Simulation summary

r2SCAN+rVV10 run on Cs2(N3)Br (No. 139) finished: energy of formation = -0.85 eV/atom
r²SCAN run on Li4MnOBr4 (No. 156) finished: energy of formation = -1.70 eV/atom
rev-vdW-DF2 run on S2O3Cl4 (No. 1) finished: energy of formation = -0.66 eV/atom
r2SCAN+U run on Ca2CeScO5 (Cmcm) finished: energy of formation = -3.59 eV/atom
HSE06 run on lithium manganese(II) phosphate (No. 33) finished: energy of formation = -2.39 eV/atom
r²SCAN run on BaSn3 (No. 166) finished: energy of formation = -0.46 eV/atom; vs lab value: BaSn3 (P63/mmc): formation enthalpy -189 kJ/mol, or -0.49 eV/atom (from Ba and grey Sn)
r2SCAN+rVV10 run on Ni5Zr3Te6 (Cm) finished: energy of formation = -0.70 eV/atom
r2SCAN+U+rVV10 run on WMoCl6 (No. 13) finished: energy of formation = -1.20 eV/atom
r2SCAN+rVV10 run on antifluorite potassium chlorostannate finished: energy of formation = -1.79 eV/atom; vs lab value: formation enthalpy -1518 kJ/mol, or -1.748 eV/atom (single crystal, 298 K)
r²SCAN run on LiBiO2 (No. 111) finished: energy of formation = -1.57 eV/atom
r2SCAN+rVV10 run on Li2ZnI4 (Pnma) finished: energy of formation = -1.07 eV/atom
r²SCAN run on Ti2Ag (No. 139) finished: energy of formation = -0.04 eV/atom; vs lab value: formation enthalpy -6.901 kJ/mol (powder, direct synthesis calorimetry)
r2SCAN+D4 run on PH3Cl2 (R-3m) finished: energy of formation = -0.40 eV/atom
r²SCAN run on KNi4Be2As2 (No. 123) finished: energy of formation = -0.42 eV/atom
r²SCAN run on CaCo2MnO6 (P-6c2) finished: energy of formation = -2.00 eV/atom
r²SCAN run on MgTiNbSn (No. 47) finished: energy of formation = -0.11 eV/atom
r²SCAN run on Ni2PdP (No. 63) finished: energy of formation = -0.49 eV/atom
r2SCAN+U run on Li2CoGeO4 (No. 7) finished: energy of formation = -1.99 eV/atom
r²SCAN run on VNiPd2 (No. 123) finished: energy of formation = -0.19 eV/atom
r2SCAN+rVV10 run on SrBiO2Cl (I4mm) finished: energy of formation = -2.26 eV/atom
PBE run on YHfPO2 (No. 156) finished: energy of formation = -2.67 eV/atom
r2SCAN+rVV10 run on MnI2 (Ibam) finished: energy of formation = -0.77 eV/atom; vs lab value: MnI2 (P-3m1): formation enthalpy -242.8 kJ/mol (298 K)
r2SCAN+rVV10 run on CdSnTeO6 (No. 149) finished: energy of formation = -1.49 eV/atom
r²SCAN run on RbCuMnS2 (No. 119) finished: energy of formation = -1.04 eV/atom
HSE06 run on TlMoCl4 (No. 12) finished: energy of formation = -1.12 eV/atom
r2SCAN+rVV10 run on rock-salt CaS (Fm-3m) finished: energy of formation = -2.48 eV/atom; vs lab value: formation enthalpy -480 kJ/mol (298 K)
r²SCAN run on K2PdC2 (No. 164) finished: energy of formation = -0.06 eV/atom
r2SCAN+U run on Fe4O5F (No. 1) finished: energy of formation = -1.77 eV/atom
r²SCAN run on Pa3NbS4 (No. 221) finished: energy of formation = -1.50 eV/atom
r²SCAN run on YbAu (No. 63) finished: energy of formation = -0.94 eV/atom
r²SCAN run on tantalum hemihydride (No. 12) finished: energy of formation = -0.12 eV/atom; vs lab value: Ta2H (phase not stated): formation enthalpy -32.6 kJ/mol (single crystal, 298 K)
r²SCAN run on NaRh4As3 (No. 123), spin polarisation off finished: energy of formation = -0.58 eV/atom